Computed values

* wolframite-type MnMoO4: HSE06+D3 (remark: D3 may have made this false) computed least direct gap 2.77 eV
* K3Cu3Th2S7 (Cmcm): HSE06+D3 volume 22.2 Å³/atom; vs experiment: K3Cu3Th2S7 (Pbcn): volume = 23.32 Å³/atom (273 K, diffraction)
* GdPd (Cmcm): optB86b-vdW energy of formation -0.88 eV/atom; vs experiment: formation enthalpy = -165 kJ/mol (298 K, high temperature calorimetry)
* tetragonal BiOBr (P4/nmm): LAK volume 22.6 Å³/atom; vs experiment: volume = 20.64 Å³/atom (diffraction)
* orthorhombic Cs2SO4: DFT (r2SCAN) lattice constant a 8.279 Å, lattice constant b 6.259 Å, lattice constant c 10.961 Å; vs experiment: a = 8.218, b = 6.244, c = 10.916 Å (diffraction, on the paper's own axes)
* Sn2P2S6 (Pc): r2SCAN+rVV10 lattice constant a 6.541 Å, lattice constant b 7.460 Å, lattice constant c 11.526 Å, cell angle β 123.87 degrees; vs experiment: a = 6.523 Å (293 K, X-ray powder diffraction, on the paper's own axes)
* Ni3B (Pnma): DFT (r2SCAN) lattice constant a 5.146 Å, lattice constant b 6.566 Å, lattice constant c 4.350 Å; vs experiment: a = 5.227, b = 6.613, c = 4.39 Å (powder XRD, on the paper's own axes)
* chalcopyrite LiInTe2 (I-42d): HSEsol computed band gap 2.31 eV; vs experiment: band gap = 1.46 eV (chalcopyrite)
* C15 NbCo2 (Fd-3m): PET-OMATPES (a learned potential that was trained on r2SCAN), at its own relaxed structure and not DFT's volume 13.1 Å³/atom; vs experiment: volume = 12.95 Å³/atom (diffraction)
* Pb3Bi(PO4)3 (Cc): hybrid DFT (HSE06) volume 15.2 Å³/atom
* monoclinic ZnWO4, geometry optimized with r2SCAN: mTASK computed band gap 3.79 eV
* Na3Li(SO4)2·6H2O (R3c): rVV10 energy of formation -1.43 eV/atom
* Eu3In2P4 (Pnnm): PBE+D3 volume 23.9 Å³/atom; vs experiment: volume = 25.59 Å³/atom (90 K, diffraction)
* Mo2BC (Cmcm): r2SCAN+D3 lattice constant a 3.087 Å, lattice constant b 17.345 Å, lattice constant c 3.054 Å
* Mn5Si3-type Zr5Si3: revTPSS lattice constant a 7.954 Å, lattice constant c 5.530 Å; vs experiment: a = 7.89, c = 5.55 Å
* Ru2MnGe (Fm-3m): DFT-PBEsol volume 13.0 Å³/atom
* A-type Pr2O3 (P-3m1): AM05 (remark: 4f levels left out) computed least direct gap 4.07 eV
* CrB-type NbB (Cmcm): r2SCANh lattice constant a 3.286 Å, lattice constant b 8.729 Å, lattice constant c 3.164 Å; vs experiment: a = 3.297, b = 8.722, c = 3.165 Å (on the paper's own axes)
* Ni4B3 (Pnma): optB88-vdW lattice constant a 11.988 Å, lattice constant b 3.000 Å, lattice constant c 6.598 Å; vs experiment: a = 11.954, b = 2.982, c = 6.568 Å (diffraction, on the paper's own axes)
* cyanospinel K2Zn(CN)4: DFT (r2SCAN) energy of formation -0.20 eV/atom; vs experiment: formation enthalpy = -100 kJ/mol (298 K)
* rhombohedral B4C (R-3m): BLYP electronic permittivity 7.95
* α-WB (I4_1/amd): DFT-PBE bulk modulus 343 GPa; vs experiment: bulk modulus = 381 GPa (powder, radial X-ray diffraction in a diamond anvil cell to 36 GPa)
* Sc5Pb3 (P6_3/mcm): DFT-PBEsol net moment 0.00 μB/atom
* rock-salt NaF (Fm-3m): HSEsol computed least direct gap 8.57 eV; vs experiment: band gap = 11.5 eV (approximate value)